Computed values

PBEsol run on V2MoCr (space group F-43m) finished: volume = 13.0 Å³/atom
PBEsol run on RbCl2 (space group I4/mmm) finished: volume = 34.1 Å³/atom
MACE-MPA-0 (machine-learned potential) run on orthorhombic Pd₂Pt₈WCr (space group Fmmm, orthorhombic) finished: volume = 15.3 Å³/atom
rVV10 run on L10 CoFe (space group P4/mmm, tetragonal) finished: volume = 11.6 Å³/atom [experiment: CoFe (Pm-3m): volume 11.66 Å³/atom (diffraction)]
LDA run on tetragonal Cu₂Sc₂Ba₃O₅Te₂ (space group I4/mmm, tetragonal) finished: volume = 17.5 Å³/atom
B3PW91 run on chalcopyrite magnesium silicon arsenide (space group I-42d, tetragonal), +1.5% biaxial strain in the (001) plane finished: volume = 23.7 Å³/atom
HSE06 run on MnTe (space group Cmc21), +1.2% biaxial strain in the (100) plane finished: volume = 32.8 Å³/atom [experiment: unstrained MnTe (P63/mmc): volume 25.08 Å³/atom (diffraction)]
r2SCAN run on beta-bismuth tetratitanate, -0.5% uniaxial strain along [010] finished: volume = 12.2 Å³/atom [experiment: unstrained Bi2Ti4O11 (C2/m): volume 12.24 Å³/atom (diffraction)]
r2SCAN run on hexagonal W₃V₂N₅ (space group P-6m2, hexagonal) finished: volume = 9.6 Å³/atom
PBEsol run on TlInTi2O7 (space group C2) finished: volume = 14.1 Å³/atom
SevenNet-l3i5+D3(BJ) (machine-learned potential) run on stannite CdCu₂SiTe₄, +1% biaxial strain in the (110) plane finished: volume = 27.6 Å³/atom
GFN1-xTB (tight binding) run on orthorhombic In₅PAs₃Sb (space group Imm2, orthorhombic) finished: volume = 29.0 Å³/atom
LDA run on rhombohedral Se₄O₉ (space group R-3, rhombohedral), -3% biaxial strain in the (0001) plane finished: volume = 11.4 Å³/atom
TM run on hcp titanium, -1% uniaxial strain along [11-20] finished: volume = 17.1 Å³/atom [experiment: unstrained Ti (P63/mmc): volume 17.66 Å³/atom (diffraction)]
PBEsol run on ZnScTlSSe3 (space group P1) finished: volume = 26.1 Å³/atom
r2SCAN run on monoclinic HfCaK₂S₄ (space group P2/m, monoclinic) finished: volume = 24.6 Å³/atom
r2SCAN run on tetragonal Pt₄MoW (space group P4/mmm, tetragonal), +2.4% uniaxial strain along [001] finished: volume = 15.4 Å³/atom
rSCAN run on tetragonal GaAuS₂ (space group I-42d, tetragonal) finished: volume = 21.4 Å³/atom
r2SCAN run on tetragonal ZnLiCsS₂ (space group I-4m2, tetragonal) finished: volume = 23.1 Å³/atom
mBEEF run on Cs2BaCaZnSe4 (space group Cm) finished: volume = 38.0 Å³/atom
PBEsol run on LiRhS2 (space group P-3m1) finished: volume = 15.3 Å³/atom
PBEsol run on tetragonal CoCu₂Ba₂O₂S₂ (space group I4/mmm, tetragonal), at 12 GPa finished: volume = 14.7 Å³/atom
TM run on MgIn3 (space group Fmmm) finished: volume = 23.5 Å³/atom
B3PW91 run on orthorhombic GaBAsSb (space group I2₁2₁2₁, orthorhombic) finished: volume = 20.3 Å³/atom
mBEEF run on tetragonal Sc₂AsSe (space group P4/mmm, tetragonal) finished: volume = 20.7 Å³/atom
PET-OMAD-S (machine-learned potential) run on Ti2AgZnGa2 (space group P-6m2), at 12 GPa finished: volume = 14.1 Å³/atom
r2SCAN run on monoclinic Sn₅CaTe₆ (space group C2/m, monoclinic) finished: volume = 32.6 Å³/atom
LDA run on trigonal barium disilicide (space group P-3m1, trigonal) finished: volume = 23.9 Å³/atom [experiment: volume 25.20 Å³/atom (diffraction)]
PET-MAD-S 1.6 (machine-learned potential) run on tetragonal Nb₂CuSb₃ (space group P-4m2, tetragonal), +0.75% uniaxial strain along [001] finished: volume = 20.0 Å³/atom
PBEsol run on tetragonal CuAu₆ (space group P4/mmm, tetragonal) finished: volume = 17.6 Å³/atom
PBEsol run on orthorhombic AlW₃Ti₄ (space group Pmmm, orthorhombic) finished: volume = 15.6 Å³/atom
r2SCAN run on cubic FePbO₃ (space group Pm-3m, cubic) finished: volume = 11.5 Å³/atom